DFT results

[DFT-HSE06] tetragonal PdO, +3% uniaxial strain along [001]: volume = 12.4 A^3/atom [observed: unstrained PdO (P42/mmc): volume = 12.23 Å³/atom (diffraction)]
[DFT-PBEsol] MgRh2B2 (I4/mmm, #139): volume = 11.5 A^3/atom
[PET-MAD-S 1.6 (machine-learned potential)] WC-type HfS (P-6m2), +1.2% biaxial strain in the (11-20) plane: volume = 17.3 A^3/atom
[DFT-r2SCAN] MgPb2SSe2 (Cmc21): volume = 27.7 A^3/atom
[DFT-PBEsol] Zn2HgBiI3 (Pm, #6): volume = 38.5 A^3/atom
[DFT-PBEsol] YNiO3 (R-3c, #167): volume = 10.2 A^3/atom
[DFT (LDA)] GaRh3 (I4/mmm, #139): volume = 13.4 A^3/atom
[DFT-r2SCAN] β-HgS: volume = 26.2 A^3/atom [observed: volume = 25.05 Å³/atom (diffraction)]
[DFT-HSE06] Pb2IrBiO6 (R-3, #148): volume = 14.4 A^3/atom
[WC] CaGa3Al (I4mm, #107): volume = 20.2 A^3/atom
[PET-MAD-S 1.6 (machine-learned potential)] rhombohedral LaAlO3 (R-3c, #167), -1% uniaxial strain along [11-20]: volume = 10.7 A^3/atom [observed: unstrained LaAlO3 (R-3c): volume = 11.05 Å³/atom (diffraction)]
[BEEF-vdW] TiCoGe (P-62m, #189), +2.4% biaxial strain in the (0001) plane: volume = 14.1 A^3/atom
[PET-MAD-S 1.6 (machine-learned potential)] FrNaCuPo2 (I-4m2, #119) (remark: doubtful: it relaxed to a cell whose proportions differ from the given one's by over 8%): volume = 35.0 A^3/atom
[HSE03] Cu2IrZn (P4/mmm): volume = 12.9 A^3/atom
[DFT-PBEsol] La2Al3C (Imm2, #44): volume = 20.8 A^3/atom
[DFT (LDA)] RbNaS (P4/nmm), -0.5% uniaxial strain along [001]: volume = 25.8 A^3/atom [observed: unstrained RbNaS (P4/nmm): volume = 27.78 Å³/atom (diffraction)]
[GFN1-xTB (tight binding)] wurtzite BeTe (P63mc): volume = 21.4 A^3/atom
[DFT-r2SCAN] HgZnGe2Bi4 (I-4): volume = 33.3 A^3/atom
[r2SCAN+D4] Sr2LiO2Br (R-3m, #166): volume = 21.9 A^3/atom
[DFT-PBEsol] InGa4Sb3P2 (Imm2, #44): volume = 26.0 A^3/atom
[DFT-r2SCAN] SnZrCl6 (R-3), -0.8% uniaxial strain along [0001]: volume = 28.0 A^3/atom
[BEEF-vdW] ordered LiCl0.5Br0.5 (R-3m, #166): volume = 18.9 A^3/atom
[DFT-HSE06] LaIn2Al (P4/mmm, #123): volume = 25.3 A^3/atom
[r2SCAN+D3(BJ)] AlSBr (Pmn21, #31): volume = 25.7 A^3/atom